Simulation summary

With hybrid DFT (HSE06), we obtain for KZn2BO3Cl2 (R32) (+0.75% biaxial strain in the (0001) plane) a volume of 21.3 Å³/atom. With PET-OMAD-S (machine-learned potential), we obtain for SrMg₂SbBi (No. 156) a volume of 30.4 Å³/atom. With PET-MAD-S 1.6 (machine-learned potential), we obtain for Ga₃Al₂P₂Bi₃ (No. 160) a volume of 27.2 Å³/atom. Calculations on CsNaCdO₂ (No. 12) with DFT (r2SCAN) yield a mean electron mass of 0.32 m_e. With DFT-PBEsol, we obtain for Al₂Ga₂GeSb₂Te (No. 5) a mean electron mass of 0.15 m_e. Calculations on LaZrTaO₆ (No. 163) with DFT (LDA) yield a mean electron mass of 1.81 m_e. With r2SCAN+rVV10, we obtain for Ga₂SSe₂ (No. 109) a hole mass (harmonic mean over directions) of 0.426 m_e. Calculations on ZnTe (No. 186) with DFT-PBEsol yield an energy of formation of -0.40 eV/atom. In the lab, ZnTe (F-43m) shows a formation enthalpy of -119.2 kJ/mol, or -0.6177 eV/atom (experimental value from handbooks).